Computed values

Sr2Zn3 (P-3m1) was studied in LDA (VWN), where its density of states within about 0.2 eV of the Fermi energy equals 0.763 states/eV per atom.

Within r2SCAN, intermetallic BaLaIn₄ (P6/mmm) is found to have a density of states within about 0.4 eV of the Fermi energy of 0.701 states/eV per atom and a highest Gamma-point phonon wavenumber of the calculated cell of 149.8 1/cm.

Within PBEsol, intermetallic La₄PtIn₃ (Pmm2) (remark: without LO-TO splitting) is found to have a highest-frequency Γ mode without LO–TO splitting of 153 1/cm.

SnGe₂SiTe₈ (P4̄) was studied in PBEsol, where its bulk modulus B equals 14 GPa.

Within PBEsol, Zr₃HfCN₃ (Pm3̄m) is found to have a cell volume per atom of 11.9 Å3/atom.

Al₈P₄As₃Sb (P3m1) was studied in AM05, where its ΔH_f equals -0.39 eV per atom.

Within rev-vdW-DF2, AlTlPAs (R3m) is found to have a cell volume per atom of 26.0 Å3/atom.

Within r2SCAN, InBa₂O₃Br (P4/nmm) (under biaxial strain of -1% in the (001) plane) is found to have a softest optical mode frequency at q = 0 (negative if unstable) of 38.06 1/cm, an ε_∞ (isotropic average) of 3.955, a n_∞ (orientational average) of 1.989 and an extraordinary minus ordinary refractive index of -0.011.

intermetallic LaScPd₂ (P4/mmm) was studied in r2SCAN, where its cell volume per atom equals 20.9 Å3/atom.

CsNaHgO₂ (cesium sodium mercury oxide) (I4mm) was studied in r2SCAN, where its hole effective mass (harmonic mean over directions) equals 1.608 m0.

Within HSE06, BeZnSi2P4 (I-4) is found to have a cell volume per atom of 17.8 Å3/atom.

half-Heusler HfPtGe (F-43m) (at 10 GPa) was studied in r2SCAN, where its lattice constant a equals 6.020 Å, its theoretical density equals 13.59 g/cc, its average nearest-neighbor distance equals 2.607 Å, its minimum distance from Ge to its nearest neighbors equals 2.607 Å, its longest Ge–neighbour distance in the first coordination sphere equals 2.607 Å and its relative volume change equals -5.177 %.

intermetallic Zr₂PtPd (Amm2) was studied in HSE06 (remark: without LO-TO splitting), where its highest-frequency Γ mode without LO–TO splitting equals 190 1/cm.

Ni₂Ti₂GeSi (R3m) was studied in PBEsol, where its conduction-band effective mass equals 0.88 m0.

CdRbSbBr₂Cl₄ (C2) was studied in HSE06, where its theoretical bandgap energy equals 4.10 eV.

Within r2SCAN+SOC, ordered Zr₀.₂₅Hf₀.₇₅N (I4/mmm) is found to have a density of states within about 0.2 eV of the Fermi energy of 0.294 states/eV per atom.

Within WC, Zn₃Mg₃S₂Se₂Te₂ (C2) is found to have an alloy formation enthalpy from the Imm2 parent compounds Mg₃SSeTe and Zn₃SSeTe of -9.692 meV per atom.

intermetallic ScZn₃ (Fm3̄m) was studied in PBEsol, where its cell volume per atom equals 15.3 Å3/atom.

Within BEEF-vdW, Ta₂O₅ (tantalum oxide) (Pmmn) (external pressure of 20 GPa) is found to have a cell volume per atom of 13.1 Å3/atom. Experimentally, Ta2O5 (Pmmm) at ambient pressure has a volume of 12.73 Å³/atom (diffraction).

ordered TaAs₀.₅P₀.₅ (R3m) was studied in LDA, where its density of states within about 0.2 eV of the Fermi energy equals 0.596 states/eV per atom and its mean Fermi speed equals 4.268 10⁵ m/s.

intermetallic Ti₆GaSn₂ (P6̄2m) was studied in PBEsol, where its elastic stiffness c33 equals 145.6 GPa, its elastic stiffness c44 equals 76.88 GPa, its ν (Hill average) equals 0.292, its longitudinal sound velocity v_l (polycrystalline) equals 5.677 km s⁻¹, its speed of sound (shear waves, polycrystal) equals 3.075 km s⁻¹ and its Debye temperature Θ_D from the average sound velocity equals 392.0 K.

In4Sb3As (P3m1) was studied in MS0, where its density of states within about 0.2 eV of the Fermi energy equals 0.033 states/eV per atom.

Nb₃MoC₂N₂ (P4/mmm) was studied in HSE06, where its theoretical bandgap energy equals 0.00 eV.

Within SevenNet-0 (machine-learned potential), C38-type AlMnGe (+2% axial strain in the [001] direction) (remark: without LO-TO splitting) is found to have a highest-frequency Γ mode without LO–TO splitting of 293 1/cm.

Within r2SCAN, intermetallic InSc (P4/mmm) is found to have a ρ × λ parallel to the c axis of 13.86 10⁻¹⁶ Ω m².

CrCu4 (C2/m) was studied in r2SCAN, where its c lattice constant equals 10.65 Å, its theoretical density equals 8.881 g/cc, its average nearest-neighbor distance equals 2.499 Å and its average distance from Cr to its 12 nearest neighbors equals 2.543 Å.

Within LDA, Mo₂SSeTe₂ (R3m) (under biaxial strain of +2.4% in the (0001) plane) (remark: doubtful: the gap is so narrow that the bands may be crossed or inverted) is found to have a theoretical minimum direct band gap of 0.756 eV.

Within MS2, intermetallic BaGaBi (P3m1) is found to have a ΔH_f of -0.64 eV per atom.

intermetallic MgPd₂Cu (P4/mmm) was studied in HSE06, where its theoretical bandgap energy equals 0.00 eV.

Within HSE06, Sn₃ZrS₆Se₂ (C2/m) is found to have a theoretical minimum direct band gap of 1.218 eV.

Within PET-MAD-S 1.6+D3(BJ) (machine-learned potential), ordered GaTe₀.₁₂₅Se₀.₈₇₅ (P3m1) is found to have an elastic stiffness c44 of 8.91 GPa and a ν (Hill average) of 0.250.

intermetallic CrAu₅ (Cmmm) was studied in PBEsol+SOC, where its net spin moment equals 0.00 μB/atom.